Calculated properties

Q: What does DFT-HSE06 give for an Ag-on-Sr substitution (AgSr) in rock-salt SrO (Fm-3m) (x_Ag = 25%)?
A: The calculated widest gap near the Fermi level is 0.888 eV, the calculated gap between filled and empty levels is 0.000 eV and the largest spin moment on one atom is 0.296 μB.
In experiments on undoped SrO (Fm-3m), the band gap is 5.7 eV.

Task: estimate the DFT-PBEsol result for a neutral vacant Cd site (VCd) in a sheet of MgCdCl₄ (24 atoms per supercell).
Answer: calculated widest gap near the Fermi level 2.371 eV and calculated gap between filled and empty levels 1.525 eV

Q: What does HSE06@PBE give for Cd2SeTe (P1)?
A: The calculated widest gap near the Fermi level is 1.127 eV and the calculated gap between filled and empty levels is 1.127 eV.

Task: estimate the DFT (LDA) result for neutral antisite Li on the Br sublattice (LiBr) in tetragonal LiBr (I4/mmm) (+2% biaxial strain in the (001) plane, 32-atom supercell).
Answer: calculated widest gap near the Fermi level 3.002 eV and calculated gap between filled and empty levels 1.679 eV
As measured, undoped LiBr (Fm-3m) has a band gap of 7.6 eV.

Task: estimate the DFT-PBEsol result for a Zn-on-In substitution (ZnIn) in rhombohedral ScInGa₂O₆ (R3) (1/4 substitution).
Answer: calculated widest gap near the Fermi level 2.945 eV and calculated gap between filled and empty levels 0.000 eV

Task: estimate the HSE06@PBE result for a neutral F vacancy (1-fold site) in BiF5 (I4/m) (24-atom cell).
Answer: calculated widest gap near the Fermi level 3.443 eV, calculated gap between filled and empty levels 1.473 eV, net spin moment of the cell 1 μB and largest spin moment on one atom 0.209 μB

Q: What does HSE06@PBE give for monoclinic AlB₃N₄ (Pm)?
A: The calculated widest gap near the Fermi level is 4.253 eV and the calculated gap between filled and empty levels is 4.253 eV.

Q: What does DFT (LDA) give for a S-on-N substitution (SN) (site 4 of 6) in trigonal Y₃ScIn₄Al₄N₁₂ (P3m1) (1/12 substitution)?
A: The calculated widest gap near the Fermi level is 1.286 eV and the calculated gap between filled and empty levels is 0.000 eV.

Task: estimate the DFT-PBEsol result for a neutral vacant B site (VB) in w-BN (36 atoms per supercell) (remark: doubtful: the moment doesn't fit the electron count, so bands are partly filled on this k-mesh).
Answer: calculated widest gap near the Fermi level 4.448 eV and calculated gap between filled and empty levels 0.000 eV
Experimentally, undoped BN (hexagonal layered, P63/mmc) has a band gap of 6.08 eV (two-photon excitation spectroscopy).

Task: estimate the optB88-vdW result for monoclinic WSSe (Pm).
Answer: calculated widest gap near the Fermi level 0.794 eV and calculated gap between filled and empty levels 0.794 eV
In the lab, WSSe (P3m1) shows an optical gap of 1.89 eV (film, 1 layer, 4 K, reflectance contrast and photoluminescence).

Task: estimate the HSE06@PBE result for rhombohedral LiPF₆ (R-3) (+3% biaxial strain in the (0001) plane, indexed on the ordered cell).
Answer: calculated widest gap near the Fermi level 9.894 eV and calculated gap between filled and empty levels 9.894 eV

Task: estimate the PBE0 result for an As-on-Se substitution (AsSe) in trigonal W₂S₃Se (P3m1) (1/4 substitution).
Answer: calculated widest gap near the Fermi level 1.106 eV and calculated gap between filled and empty levels 0.000 eV

Task: estimate the DFT-HSE06 result for a neutral vacant In site (VIn) in rhombohedral YSc₂InN₄ (R-3m) (32 atoms per supercell) (remark: doubtful: the moment doesn't fit the electron count, so bands are partly filled on this k-mesh).
Answer: calculated widest gap near the Fermi level 1.451 eV, calculated gap between filled and empty levels 0.000 eV, net spin moment of the cell 2 μB and largest spin moment on one atom 0.214 μB

Task: estimate the DFT-HSE06 result for neutral antisite S on the Au sublattice (SAu) (site 1 of 2) in monoclinic Au₂SnS₃ (Cc) (36 atoms per supercell) (remark: doubtful).
Answer: calculated widest gap near the Fermi level 0.946 eV

Task: estimate the HSE06@PBE result for a neutral vacant Se site (VSe) in cubic ZnCd₃Se₄ (P-43m) (32 atoms per supercell).
Answer: calculated widest gap near the Fermi level 2.157 eV and calculated gap between filled and empty levels 2.157 eV

Task: estimate the DFT-HSE06 result for rhombohedral InGaS₃ (R3c).
Answer: calculated widest gap near the Fermi level 1.360 eV and calculated gap between filled and empty levels 1.360 eV
In the lab, InGaS3 (P61) shows a band gap of 2.73 eV (imaging spectroscopic ellipsometry).

Task: estimate the DFT-PBE result for Sb substituting for Te (site 2 of 2) in Mg4S3Te (Pm) (1 in 4).
Answer: calculated widest gap near the Fermi level 1.157 eV and calculated gap between filled and empty levels 0.000 eV

Task: estimate the HSE06@PBE result for monoclinic SnGe₃O₈ (P2).
Answer: calculated widest gap near the Fermi level 3.482 eV and calculated gap between filled and empty levels 3.482 eV

Task: estimate the DFT-PBE result for Mg3S2Te (P3m1).
Answer: calculated widest gap near the Fermi level 1.316 eV and calculated gap between filled and empty levels 1.316 eV

Q: What does DFT-PBEsol give for a Pb-on-Al substitution (PbAl) in rhombohedral BiAlO₃ (1/8 substitution)?
A: The calculated widest gap near the Fermi level is 1.283 eV and the calculated gap between filled and empty levels is 0.205 eV.

Task: estimate the mBJ result for CdZn2S3 (P3m1).
Answer: calculated widest gap near the Fermi level 2.994 eV and calculated gap between filled and empty levels 2.994 eV

Q: What does HSEsol give for a neutral Si vacancy in beta-Si3N4 (P63/m) (28-atom cell)?
A: The calculated widest gap near the Fermi level is 4.034 eV, the calculated gap between filled and empty levels is 0.000 eV, the net spin moment of the cell is 2.001 μB and the largest spin moment on one atom is 0.777 μB.
Experiment gives undoped Si3N4 (amorphous) a band gap of 5.0 eV (298 K).

Q: What does DFT-HSE06 give for rhombohedral BiFeO3 (R3c)?
A: The calculated widest gap near the Fermi level is 3.450 eV, the calculated gap between filled and empty levels is 3.450 eV and the largest spin moment on one atom is 4.132 μB.
When BiFeO3 (R3c) is measured, the ordered moment is 3.9 μB (for Fe, give or take 0.2, including the spin that spreads onto neighbouring oxygen, at 5 K, by inelastic neutron scattering, on a single crystal).

Q: What does DFT (LDA) give for hexagonal Ge₃Si₃N₈ (P-6)?
A: The calculated widest gap near the Fermi level is 3.154 eV and the calculated gap between filled and empty levels is 3.154 eV.

Task: estimate the DFT-PBE result for a neutral Se vacancy in NaLaOSe (R3m) (28-atom cell).
Answer: calculated widest gap near the Fermi level 1.255 eV and calculated gap between filled and empty levels 0.862 eV

Q: What does DFT (LDA) give for a N-on-O substitution (NO) in rutile-type SiO₂ (x_N = 12.5%)?
A: The calculated widest gap near the Fermi level is 4.322 eV and the calculated gap between filled and empty levels is 0.000 eV.
In the lab, undoped SiO2 (P42/mnm) shows an optical gap of 8.75 eV (single crystal, 290 K, optical absorption threshold).

Task: estimate the DFT-HSE06 result for orthorhombic In₃Al₃AsSb₅ (Pmm2).
Answer: calculated widest gap near the Fermi level 1.025 eV and calculated gap between filled and empty levels 1.025 eV

Q: What does HSE06@PBE give for trigonal MgCd₅S₃Se₃ (P3m1)?
A: The calculated widest gap near the Fermi level is 1.636 eV and the calculated gap between filled and empty levels is 1.636 eV.

Task: estimate the HSEsol result for MoW3S8 (Imm2) (remark: doubtful: the step to a band edge, which was taken from another method's bands, may not hold here).
Answer: calculated widest gap near the Fermi level 1.319 eV and calculated gap between filled and empty levels 1.319 eV
Experimentally, Mo0.25W0.75S2 (alloy, P63/mmc) has an optical gap of 1.9 eV (1 layer, reflectance contrast at room temperature).

Q: What does HSE06@PBE give for rock-salt GaN (Fm-3m)?
A: The calculated widest gap near the Fermi level is 1.377 eV and the calculated gap between filled and empty levels is 1.377 eV.
When GaN (2H, P63mc) is measured, the band gap is 3.39 eV (300 K).

Q: What does DFT-HSE06 give for YAl2N3 (P-3m1)?
A: The calculated widest gap near the Fermi level is 1.671 eV and the calculated gap between filled and empty levels is 1.671 eV.

Task: estimate the vdW-DF2 result for a N-on-O substitution (NO) (next to 4 Mg and 2 Zn) in monoclinic Mg₅ZnO₆ (C2/m) (1/12 substitution).
Answer: calculated widest gap near the Fermi level 2.971 eV and calculated gap between filled and empty levels 0.000 eV